Computed values

Crystal & Space group & System & Method & Atomic volume [Å3/atom] & experiment \\
\hline
In$_8$WSSe$_6$ & P3m1, trigonal & - & rVV10 & 29.4 & - \\
Ca$_3$BiVO$_7$ & I4mm, tetragonal & - & PBE & 14.4 & - \\
Hf$_2$Nb$_2$CrN$_5$ & R3m, rhombohedral & (0001) in-plane biaxial strain of -3% & SevenNet-0 (machine-learned potential) & 10.9 & - \\
ordered W$_{0.75}$Mo$_{0.25}$TiSi$_2$ & Pm, monoclinic & (010) in-plane biaxial strain of -0.8% & r²SCAN & 14.2 & - \\
Al3B2As3Sb2 & R3m & at 4 GPa & PET-MAD-S 1.6 (machine-learned potential) & 20.2 & - \\
Zr$_3$N$_2$O$_3$ & Cmcm, orthorhombic & +0.5% uniaxial strain parallel to [001] & PBEsol & 14.1 & - \\
α-quartz SiO2 & P3221 & +1% uniaxial strain along [1-100] & PBE & 13.5 & unstrained SiO2 (P3221): volume = 12.57 Å³/atom (diffraction) \\
SiGe$_2$C & P$\bar{6}$m2, hexagonal & - & PBE & 16.1 & - \\
ordered Cd$_{0.25}$Zn$_{0.75}$Se & R3m, rhombohedral & - & PBE & 25.1 & - \\
delafossite AgInO2 & R-3m & +1% biaxial strain in the (0001) plane & PBE+D3(BJ) & 15.2 & unstrained AgInO2 (R-3m): volume = 14.63 Å³/atom (diffraction) \\
germanium-III & - & - & optB88-vdW & 22.0 & volume = 20.45 Å³/atom (diffraction) \\
ZrVW & Imma, orthorhombic & (010) in-plane biaxial strain of +2.4% & PET-OMAD-S (machine-learned potential) & 17.3 & - \\
Sn3C2Ge & I-4m2 & +1% uniaxial strain along [110] & PBE+D3(BJ) & 19.9 & - \\
tetragonal TlInSe2 & I4/mcm & - & LDA & 26.0 & volume = 27.90 Å³/atom (diffraction) \\
HCrSe$_2$ & Cmcm, orthorhombic & - & LDA & 17.7 & - \\
ZnS & P63mc & +3% biaxial strain in the (0001) plane & MACE-MPA-0 (machine-learned potential) & 21.1 & unstrained ZnS (8-layer polytype, P63mc): volume = 19.71 Å³/atom (diffraction) \\
CdZnSb4 & F222 & - & PET-OMat-S (machine-learned potential) & 30.7 & - \\
PbHgTe2 & P3m1 & - & r2SCAN+rVV10 & 40.1 & - \\
Ni3Cu3Al2 & Pmm2 & - & LDA & 11.0 & - \\
TiNbAlC & P-6m2 & - & PET-OMAD-S (machine-learned potential) & 13.9 & - \\
gallium sesquioxide & P3$_1$21, trigonal & - & MACE-MPA-0 (machine-learned potential) & 14.0 & Ga2O3 (C2/m): volume = 10.44 Å³/atom (273 K, diffraction) \\
B2 MgAu & Pm$\bar{3}$m, cubic & - & LDA & 16.6 & volume = 17.48 Å³/atom (diffraction) \\
eta-Cu$_2$In & P6$_3$/mmc, hexagonal & - & SevenNet-l3i5 (machine-learned potential) & 15.4 & - \\
hexagonal cadmium(II) telluride & - & - & revPBE+D3 & 34.1 & CdTe (F-43m): volume = 34.01 Å³/atom (diffraction) \\
B1 vanadium(IV) carbide & - & - & PBE & 9.1 & volume = 9.14 Å³/atom (diffraction) \\
ordered Ga$_{0.75}$Al$_{0.25}$N & P3m1, trigonal & +2% uniaxial strain parallel to [0001] & PET-OMat-S (machine-learned potential) & 11.6 & - \\
NaLiNb2O6 & R3 & +1% uniaxial strain along [0001] & PET-OMAD-S+D3(BJ) (machine-learned potential) & 11.1 & - \\
CaZn$_2$P$_2$ & P$\bar{3}$m1, trigonal & - & PBEsol & 18.5 & volume = 19.31 Å³/atom (diffraction) \\
fluorite-type CoSi2 & Fm-3m & -1.2% biaxial strain in the (001) plane & CHGNet 0.3.0 (machine-learned potential) & 12.8 & unstrained CoSi2 (Fm-3m): volume = 12.87 Å³/atom (diffraction) \\
Hf$_2$PtNiSn$_2$ & R3m, rhombohedral & - & PBEsol & 19.6 & - \\
SrPbTi$_2$O$_6$ & Fm$\bar{3}$m, cubic & - & PET-OMAD-S (machine-learned potential) & 11.9 & - \\
WMoB4 & R-3m & +1.5% biaxial strain in the (10-10) plane & PET-OMAD-S (machine-learned potential) & 9.2 & - \\